{"formula": "Re2WTaTe8", "sg": "Pm", "xc": "PBE+D3(BJ)", "E_form [eV/atom]": -0.13}
{"formula": "HfZrCo6B", "sg": "P4mm", "xc": "PBE", "E_form [eV/atom]": -0.35}
{"formula": "NbFeB", "sg": "P-62m", "xc": "MS2", "remark": "doubtful: it includes the strain energy of another functional's geometry", "E_form [eV/atom]": -0.54}
{"formula": "Li4OS", "sg": "P-43m", "xc": "PBEsol", "E_form [eV/atom]": -1.32}
{"formula": "WMo2N3", "sg": "C2/m", "case": "C2/m-type order, 33% pairs of dissimilar atoms", "xc": "PET-OMAD-S (machine-learned potential)", "E_form [eV/atom]": -0.55}
{"formula": "Hf3Ta3Al6C10", "sg": "P-3m1", "xc": "r2SCAN", "remark": "doubtful: it includes the strain energy of another functional's geometry", "E_form [eV/atom]": -0.61}
{"formula": "epsilon-titanium hydride", "experimental value": "formation enthalpy -144.3 kJ/mol (298.15 K)", "xc": "revPBE", "remark": "doubtful: it includes the strain energy of another functional's geometry", "E_form [eV/atom]": -0.39}
{"formula": "Zn5S3Se2", "sg": "R3m", "xc": "PBE", "E_form [eV/atom]": -0.75}
{"formula": "Ti2Ni2GeSi3", "sg": "Pm", "xc": "PBEsol", "remark": "doubtful: it includes the strain energy of another functional's geometry", "E_form [eV/atom]": -0.48}
{"formula": "alpha-molybdenum trioxide", "sg": "Pnma", "experimental value": "formation enthalpy -180 kcal/mol", "xc": "rVV10", "E_form [eV/atom]": -2.09}
{"formula": "V2RuNiSi2", "sg": "R3m", "xc": "PBE", "remark": "doubtful: it includes the strain energy of another functional's geometry", "E_form [eV/atom]": -0.37}
{"formula": "Ga4AsSb3", "sg": "R3m", "xc": "PBE", "E_form [eV/atom]": -0.20}
{"formula": "delafossite CuScO2", "sg": "R-3m", "xc": "SevenNet-l3i5 (machine-learned potential)", "E_form [eV/atom]": -2.38}
{"formula": "HfZrGe2O8", "sg": "I-4", "xc": "SevenNet-0 (machine-learned potential)", "E_form [eV/atom]": -2.59}
{"formula": "lutetium monosulfide", "sg": "F-43m", "experimental value": "LuS (Fm-3m): formation enthalpy -416.6 kJ/mol (powder, 298 K, Knudsen effusion mass spectrometry with Gibbs-Duhem integration)", "xc": "PBEsol", "E_form [eV/atom]": -1.49}
{"formula": "In3PBi2", "sg": "P3m1", "xc": "r2SCAN", "E_form [eV/atom]": -0.10}